Simulation summary

Q: What does r2SCAN give for Hf₂Ag (I4/mmm)?
A: The lowest optical phonon frequency at Γ (imaginary shown as negative) is 106.6 cm⁻¹.

Q: What does PBEsol give for fluorite-type LuH2 (Fm-3m)?
A: The lowest optical phonon frequency at Γ (imaginary shown as negative) is 996.7 cm⁻¹.

Q: What does r2SCAN+D3(BJ)-ATM give for Au2BrCl (I41md)?
A: The lowest optical phonon frequency at Γ (imaginary shown as negative) is 27.59 cm⁻¹, the mean electronic dielectric constant ε∞ is 5.072 and the direction-averaged n(0) is 2.252.

Task: estimate the SevenNet-0+D3(BJ) (machine-learned potential) result for TiSiCO₆ (P2).
Answer: lowest optical phonon frequency at Γ (imaginary shown as negative) -114.1 cm⁻¹

Task: estimate the PBE+D3(BJ) result for tetradymite-type Sb₂SeTe₂ ((0001) plane strained biaxially by -1.6%).
Answer: lowest optical phonon frequency at Γ (imaginary shown as negative) 49.52 cm⁻¹

Q: What does PBEsol give for wurtzite InN (P63mc)?
A: The lowest optical phonon frequency at Γ (imaginary shown as negative) is 83.55 cm⁻¹.

Q: What does PBEsol give for half-Heusler TiPtSn (F-43m)?
A: The lowest optical phonon frequency at Γ (imaginary shown as negative) is 184.1 cm⁻¹, the mean electronic dielectric constant ε∞ is 19.93, the direction-averaged n(0) is 4.465 and the birefringence (ne − no) is 0.000.

Task: estimate the PBEsol result for rutile stannic oxide (P4₂/mnm) ((110) plane strained biaxially by -1%).
Answer: lowest optical phonon frequency at Γ (imaginary shown as negative) 88.45 cm⁻¹

Experiment gives SrTiO3 (Pm-3m) an electronic permittivity of 6.2 (from n squared). Experiment gives SrTiO3 (cubic, Pm-3m) a refractive index of 2.409 (at 589 nm, synthetic).
Q: What does PBE give for SrTiO3 (Amm2)?
A: The lowest optical phonon frequency at Γ (imaginary shown as negative) is -43.57 cm⁻¹, the mean electronic dielectric constant ε∞ is 5.923 and the direction-averaged n(0) is 2.434.

Task: estimate the MACE-MPA-0 (machine-learned potential) result for ScYAlN₃ (P3m1).
Answer: lowest optical phonon frequency at Γ (imaginary shown as negative) 130.8 cm⁻¹

Experimentally, unstrained CeO2 (Fm-3m) has an electronic permittivity of 5.31 (single crystal, transmissivity and reflectivity) and a refractive index of 2.31 (at 589 nm).
Task: estimate the PBEsol result for ceria (cerium dioxide) (Fm3̄m) (+2% (111) biaxial strain, out-of-plane dimension fixed).
Answer: lowest optical phonon frequency at Γ (imaginary shown as negative) 243.6 cm⁻¹, mean electronic dielectric constant ε∞ 7.988 and direction-averaged n(0) 2.826

Task: estimate the EAM (force field) result for TaMo (Pm-3m) (+1.5% biaxial strain in the (111) plane).
Answer: lowest optical phonon frequency at Γ (imaginary shown as negative) 161.3 cm⁻¹